Computed values

Compound, Symmetry, System, Functional, Remark, Result, lab value
Ga5PAs4, No. 119, +0.8% biaxial strain in the (001) plane, r2SCAN, -, strain-induced change in total energy 1.130 meV atom⁻¹; average in-plane stress (tensile positive) 1.007 GPa, -
YNiB2, No. 38, "+2.25% uniaxial strain along [100], other dimensions held", HSEsol, -, "N(E) within ~0.2 eV of EF 0.342 states/eV per atom; average vF 4.026 10⁵ m/s; strain-induced change in total energy 4.317 meV atom⁻¹; σ (uniaxial, tension positive) 4.493 GPa", -
PbGe2Cl6, No. 12, -, r2SCAN, -, electron effective mass m* 0.53 mₑ, -
BaSnN2, No. 129, -, r2SCAN, without LO-TO splitting, highest Γ-point phonon frequency 645 cm^-1, -
B2 cobalt monoaluminide, No. 221, -, PBEsol+DMFT, -, largest local d moment surviving at long times in the paramagnet 0.144 μ_B; maximum instantaneous local moment of a d shell 1.314 μ_B; quasiparticle mass enhancement 1/Z 1.381, -
Mg2Zn3Se4Te, No. 160, -, vdW-DF-cx, -, calculated minimum direct band gap 0.552 eV, -
In3Al3AsN4Sb, No. 8, -, PBEsol, -, V/N 16.5 Å³/atom, -
Sr2Cu2CdO2Se2, No. 139, -, r2SCAN, without LO-TO splitting, highest Γ-point phonon frequency 611 cm^-1, -
V2Ru3Zn, No. 123, -1.6% uniaxial strain along [001], PBEsol, without LO-TO splitting, highest Γ-point phonon frequency 285 cm^-1, -
RhTe5, No. 65, at 1.5 GPa, LDA, -, N(E) within ~0.2 eV of EF 0.481 states/eV per atom, -
BaPdGe3, No. 107, at 2 GPa, LDA, -, V/N 20.2 Å³/atom, -
KRbAl2S4, No. 6, -, PBEsol, -, V/N 30.0 Å³/atom, -
monoclinic hafnium dioxide, No. 14, -1.2% uniaxial strain along [100], HSE06, -, calculated minimum direct band gap 5.785 eV, "unstrained HfO2 (monoclinic, P21/c): smallest direct gap 5.61 eV (powder, 300 K, diffuse reflectance)"
NiPd2In3, No. 164, -, HSE06, -, second-order elastic constant C33 221.5 GPa; second-order elastic constant C44 26.26 GPa; Hill-averaged Poisson ratio 0.381; polycrystalline longitudinal elastic wave velocity vl 4.154 km/s; aggregate shear-wave velocity VS 1.821 km/s; ΘD (elastic) 239.2 K, -
Ti2W4CN5, No. 156, -, PET-OMat-S (machine-learned potential), -, enthalpy of formation -0.68 eV per atom, -
MgSn5, R32, -, rev-vdW-DF2, -, V/N 26.3 Å³/atom, -